DFT results

rhombohedral Cu2GaSr in R-3m, (11-20)-oriented surface, 4.2 Å thin film by revPBE+D3(BJ) => density of states within about 0.2 eV of the Fermi level 0.842 states/eV per atom
monoclinic ordered InSe0.75S0.25 in Pm by PBEsol+D3(BJ) => mean electron mass 0.09 m_e
Hf3S3Te2Se in P31m by r2SCAN meta-GGA => calculated band gap 0.2 eV
trigonal ordered In0.5Ga0.5Se in P-3m1, free-standing 2D crystal, 2-layer slab by DFT-LDA => electron affinity 4.6 eV
rhombohedral Al12Ga4N15Si in R3m by GGA-PBEsol => lattice constant a 12.68 Å, lattice constant c 7.772 Å
tetragonal InN4Sc2Y in I-4m2 by GGA-PBEsol (remark: without LO-TO splitting) => top optical phonon 511 cm-1
rhombohedral ordered Ga0.4Al0.6P0.8As0.2 in R3m, (11-20)-oriented surface, 7.8 Å thin film by vdW-DF-C09 => ionization energy 5.4 eV
Sn3S2Te4, sheet by PET-OMat-S (machine-learned potential) => energy of formation -0.2 eV/atom
orthorhombic PdSSe in Pca21, P_S center, 12.5% P doping by rev-vdW-DF2 => calculated gap between filled and empty levels 0.000 eV
trigonal ordered SnS1.5Te0.5 in P3m1 by PBE+D3(BJ) => lattice constant a 3.748 Å, lattice constant c 11.94 Å
PbSnO2Cl2 in Pc, sheet, 1 layer by rev-vdW-DF2 => mean distance to the nearest neighbour 2.219 Å, height between the outermost atoms 5.956 Å, lattice constant a 5.705 Å, lattice constant b 5.762 Å
Ta in Im-3m, (111) surface, 4.7 Å film by GGA-PBE => work function 3.7 eV; vs lab value: work function 4 eV (bcc, single crystal, (111) face, thermionic emission)
rhombohedral SSeW in R3m, free-standing 2D crystal, 3-layer slab by r2SCAN+rVV10 (remark: doubtful) => ionization energy 5.8 eV
monoclinic MoReS4 in Cm, free-standing 2D crystal, thickness 1 layer by PBE+D3(BJ) => work function 4.5 eV
cubic palladium in Fm-3m, (111)-oriented surface, 20.5 Å thin film by r2SCAN meta-GGA => density of states within about 0.2 eV of the Fermi level 2.060 states/eV per atom
monoclinic Ni5Pd2 in C2/m, (100)-oriented surface, 8.3 Å thin film by revPBE => work function 4.5 eV
rhombohedral ordered InTe0.5Se0.5 in R3m, free-standing 2D crystal, thickness 1 layer by PW91 (remark: doubtful) => electron affinity 4.2 eV
rhombohedral CHfNTi in R3m, neutral V_Hf center, 64 atoms/cell by GGA-PBE (remark: doubtful) => density of states within about 0.4 eV of the Fermi level 0.211 states/eV per atom
rhombohedral CGeSi2 in R3m, (11-20)-oriented surface, 8.4 Å thin film by GGA-PBEsol => surface energy 0.6 J/m2
CaC2-I in I4/mmm, (110) surface, 10.8 Å film by PBEsol+D3 (remark: doubtful: it includes the strain energy of another functional's geometry) => surface energy 0.6 J/m2
cubic MgNi in Pm-3m, Ag_Ni center, 1-in-16 replacement by GGA-PBEsol => density of states within about 0.4 eV of the Fermi level 0.493 states/eV per atom
fluorite-type cobalt disilicide in Fm-3m, Sn_Si center, 1-in-16 replacement by r2SCAN meta-GGA => density of states within about 0.4 eV of the Fermi level 0.336 states/eV per atom
2H-moly disulfide in P63/mmc, neutral Li_i center, S-rich environment, 24 atoms per supercell by MACE-MPA-0 (machine-learned potential) (remark: doubtful: it includes the strain energy of another functional's geometry) => defect formation energy -1.5 eV
orthorhombic FeMoP in Pnma, (010)-oriented surface, 7.3 Å thin film by optB88-vdW (remark: doubtful: it includes the strain energy of another functional's geometry) => surface energy 3.0 J/m2
Ga5P4As in Cm by GGA-PBE => lattice constant a 13.03 Å, lattice constant b 3.929 Å, lattice constant c 9.621 Å, density 4.243 g/cm³, mean distance to the nearest neighbour 2.393 Å, β of the conventional cell 119.5 °
trigonal ordered Mg0.5Zn0.5Se in P3m1, (11-20)-oriented surface, 4.1 Å thin film by GGA-PBEsol => mean distance to the nearest neighbour 2.405 Å, distance between the film's outermost nuclei 2.575 Å, shortest distance between two atoms 2.373 Å
monoclinic C3Hf4N3Nb2 in Pm, neutral V_N center (site 1 of 3), 24 atoms/cell by GGA-PBEsol => density of states within about 0.4 eV of the Fermi level 0.292 states/eV per atom
tetragonal AuPd in P4/nmm by PET-OMAD-S (machine-learned potential) => volume 16 Å³/atom
tetragonal Ge2LaPd2 in I4/mmm, (100)-oriented surface, 6.5 Å thin film by GGA-PBEsol => surface energy 1.4 J/m2
MgV2O6 in C2/m by DFT-LDA => volume 10 Å³/atom; vs lab value: volume 11.28 Å³/atom (diffraction)
trigonal AlN3ScY in P3m1, S_N center (next to 3 Al and 3 Sc), 1-in-12 replacement by GGA-PBEsol (remark: doubtful: it includes the strain energy of another functional's geometry) => substitution energy 1.0 eV
GeSb2Se4, sheet by vdW-DF-cx => calculated gap between filled and empty levels 0.072 eV